[HSE] YRh4Ge2 in P42/mnm, (001) surface, 9.6 Å film: calculated E_gap = 0.00 eV
[GGA-PBEsol] GeC₇ in Cm: calculated E_gap = 1.18 eV
[HISS] BaAg₂GeS₄(001) in I222, 11.9 Å thick layer: calculated E_gap = 2.80 eV [measured: BaAg2GeS4 (I-42m): optical gap = 2.02 eV (at room temperature, by diffuse reflectance, on a polycrystalline sample)]
[HSE] RaS₂(010) in C2/c, 4.8 Å thick layer: calculated E_gap = 2.97 eV
[r2SCAN+D3(BJ)] TiS₂ in R3m, two-dimensional crystal, N = 5 layers (remark: doubtful: the smearing may have much effect on the result): calculated E_gap = 0.21 eV [measured: TiS2 (P-3m1): band gap = 1.0 eV (film, 1 layer, ARPES)]
[HISS] Ba₃In₄Ge₂(010) in C2/m, 4.8 Å thick layer: calculated E_gap = 0.00 eV
[HISS] Ba₃Al₂GeSi(010) in Imm2, 12.5 Å thick layer: calculated E_gap = 0.00 eV
[LDA] CaLaO₄ in Cm: calculated E_gap = 0.00 eV
[HSE] Cu₂FeSiSe₄ in Fmm2 (remark: not the ground state): calculated E_gap = 1.59 eV
[LDA] MgC₂, (110) thin film, slab thickness of about 14 Å: calculated E_gap = 2.12 eV
[HSE] MgZnS2 in P3m1, (11-20) surface, 7.8 Å film: calculated E_gap = 4.10 eV
[HSEsol] CaHfS3 in Pnma, (100) surface, 3.5 Å film: calculated E_gap = 1.34 eV
[GGA-PBEsol] TiRhPtZn(100) in I4̄m2, 10.0 Å thick layer: calculated E_gap = 0.00 eV
[GGA-PBEsol] V4W5 in C2/m, (010) surface, 8.6 Å film: calculated E_gap = 0.00 eV
[GGA-PBEsol] CsLiSnCl₆(112̄0) in P312, 9.8 Å thick layer: calculated E_gap = 1.47 eV
[r²SCAN] Ta₂W₄Mo(010) in Cm, 11.2 Å thick layer: calculated E_gap = 0.00 eV
[HSE] BaNiAuP(101) in P4/nmm, 3.7 Å thick layer: calculated E_gap = 0.71 eV
[r²SCAN] MgCdO₂(001) in Pmmn, 12.8 Å thick layer: calculated E_gap = 0.85 eV
[r2SCAN+rVV10] CdHg₂ZnS₄(112̄0) in P3m1, 10.1 Å thick layer: calculated E_gap = 1.39 eV
[HLE17] BiSb₃Se₄Te₂ in Cm, two-dimensional crystal, layer number N = 1: calculated E_gap = 1.25 eV
[HSE] Ca₃Mg₄Y₂ in P3̄m1: calculated E_gap = 0.00 eV
[HSE] PdZn₈(100) in I4/mmm, 8.1 Å thick layer: calculated E_gap = 0.00 eV
[HSE] La₃CoBi(100) in I4/mcm, 11.2 Å thick layer: calculated E_gap = 0.00 eV
[HISS] PbMnBr₄ in P2/m, two-dimensional crystal, layer number N = 1: calculated E_gap = 4.18 eV